{"formula": "ordered Cd0.5Zn2.5Ga2", "sg": "R-3m, No. 166", "xc": "DFT-HSE06", "DOS within ~0.2 eV of E_F [states/eV per atom]": 0.230}
{"formula": "C7H6N2O8", "sg": "C2, No. 5", "xc": "HSE06+D3(BJ)", "remark": "doubtful: it includes the strain energy of another functional's geometry", "formation energy per atom [eV atom⁻¹]": -0.46}
{"formula": "GeTiO3", "sg": "P4mm", "xc": "PET-OMAD-S (machine-learned potential)", "volume [Å^3/atom]": 12.5}
{"formula": "Cd3ZnS3Se", "sg": "P4/mmm", "xc": "SOGGA", "DOS within ~0.2 eV of E_F [states/eV per atom]": 0.198}
{"formula": "copper manganite", "sg": "Fd-3m, No. 227", "case": "tetrahedral spin order", "xc": "DFT-PBEsol", "magnetic moment [Bohr magnetons per atom]": 0.00}
{"formula": "NbTiSb", "sg": "Pnma, No. 62", "xc": "DFT-r2SCAN", "DOS within ~0.4 eV of E_F [states/eV per atom]": 0.553, "G_H [GPa]": 60.11, "Young's modulus E in the Hill approximation [GPa]": 156.9, "relative energy vs. the I4mm polymorph [meV atom⁻¹]": -35.85, "Poisson's ratio (Voigt–Reuss–Hill average)": 0.306, "v_L (polycrystal) [km/s]": 5.332}
{"formula": "Ni2CuTe6", "sg": "C2/m", "xc": "r2SCAN+D3(BJ)", "remark": "doubtful", "unit-cell parameter c [Å]": 8.575}
{"formula": "rock-salt zinc sulphide", "sg": "Fm-3m, No. 225", "case": "initial structure: rock salt", "xc": "DFT-PBEsol", "DOS within ~0.2 eV of E_F [states/eV per atom]": 0.245, "mean Fermi speed [10⁵ m/s]": 3.658, "ΔE relative to the WZ phase [meV atom⁻¹]": 268.4}
{"formula": "α-krypton difluoride", "xc": "DFT (LDA)", "remark": "without LO-TO splitting", "top zone-centre optical mode [cm-1]": 520}
{"formula": "Al5Co", "sg": "P-3m1, No. 164", "case": "in the PtAl5 lattice", "xc": "DFT-PBEsol", "computed energy band gap [eV]": 0.00}
{"formula": "CuNpNO", "sg": "P4/nmm, No. 129", "xc": "MACE-MPA-0 (machine-learned potential)", "formation energy per atom [eV atom⁻¹]": -1.23}
{"formula": "Ti3AlC2", "sg": "P63/mmc", "case": "-1% biaxial strain in the (11-20) plane", "xc": "r2SCAN+D3(BJ)", "volume [Å^3/atom]": 12.3}
{"formula": "Ru4Ba2As3P", "sg": "Amm2, No. 38", "xc": "WC", "DOS within ~0.2 eV of E_F [states/eV per atom]": 0.366}
{"formula": "Ga2MgGeO6", "sg": "R3, No. 146", "case": "in the MgGa2SnO6 lattice", "xc": "DFT-PBEsol", "average electron effective mass [mₑ]": 0.23}
{"formula": "Ni2RhCo3", "sg": "P3m1, No. 156", "xc": "DFT-r2SCAN", "remark": "doubtful: it includes the strain energy of another functional's geometry", "formation energy per atom [eV atom⁻¹]": 0.05}
{"formula": "Li3Ag5", "sg": "P4/mmm, No. 123", "case": "-0.5% (110) biaxial strain", "xc": "v2-sregTM", "DOS within ~0.2 eV of E_F [states/eV per atom]": 0.347}
{"formula": "NiTaP", "sg": "Pnma, No. 62", "xc": "DFT-PBEsol", "formation energy per atom [eV atom⁻¹]": -0.86}
{"formula": "tantalum disulfide", "sg": "Fmm2, No. 42", "xc": "r2SCAN+rVV10", "DOS within ~0.2 eV of E_F [states/eV per atom]": 0.743, "mean Fermi speed [10⁵ m/s]": 2.717}
{"formula": "AlBN2", "sg": "P21/m", "xc": "rev-vdW-DF2", "volume [Å^3/atom]": 11.2}
{"formula": "AlCuCr", "sg": "I4mm, No. 107", "xc": "RPA@r2SCAN", "remark": "not the ground state; doubtful", "formation energy per atom [eV atom⁻¹]": 0.02}
{"formula": "ZrNbGaC", "sg": "P-6m2", "case": "P-6m2 order with 33% unlike pairs", "xc": "DFT-PBEsol", "DOS within ~0.4 eV of E_F [states/eV per atom]": 0.353}
{"formula": "Pd5NiCo6Fe4", "sg": "P-1, No. 2", "xc": "DFT-HSE06", "DOS within ~0.4 eV of E_F [states/eV per atom]": 0.318, "spin polarisation in the vicinity of the Fermi level [%]": -27.68, "largest single-site spin moment (m_max) [Bohr magnetons]": 3.247}
{"formula": "PtCo", "sg": "Pnma, No. 62", "xc": "MS-B86bl", "magnetic moment [Bohr magnetons per atom]": 1.17, "measured": "PtCo (P4/mmm): net moment 1.2 μB/atom"}
{"formula": "K5AuO2Se", "sg": "P4/mmm", "xc": "DFT-HSE06", "computed energy band gap [eV]": 2.63}
{"formula": "Ge3Si3N8", "sg": "R3", "xc": "AM05", "remark": "doubtful", "hole effective mass (harmonic mean over directions) [mₑ]": 1.446}
{"formula": "LaMg5", "sg": "F-43m", "xc": "PET-OMAD-S (machine-learned potential)", "v_L (polycrystal) [km/s]": 3.975, "shear sound speed (polycrystalline) [km/s]": 1.714, "elastic Debye temperature θ_D [K]": 195.6}
{"formula": "Co2MgAsP", "sg": "Fmm2, No. 42", "case": "Fmm2-ordered", "xc": "DFT-r2SCAN", "volume [Å^3/atom]": 13.8}
{"formula": "Pb3PdSr", "sg": "I4mm, No. 107", "xc": "DFT-PBEsol", "formation energy per atom [eV atom⁻¹]": -0.39}
{"formula": "V3Ta5N6", "sg": "C2/m, No. 12", "xc": "DFT-PBEsol", "volume [Å^3/atom]": 10.8}
{"formula": "potassium hexafluoroaluminate", "sg": "Fm-3m, No. 225", "xc": "evGW@r2SCAN", "computed direct band gap [eV]": 11.86}
{"formula": "Zn3Ga2RuSc3", "sg": "P-62m, No. 189", "xc": "r2SCAN+SOC", "volume [Å^3/atom]": 17.3}
{"formula": "HfSn2", "sg": "Cmcm", "case": "+1.5% shear strain between [001] and [010]", "xc": "DFT-PBEsol", "reflectance at 589 nm [%]": 58.72, "RI at 589 nm": 4.065, "optical constant k at λ = 589 nm": 3.707, "RI at 193 nm": 0.887, "optical constant k at λ = 193 nm": 2.823}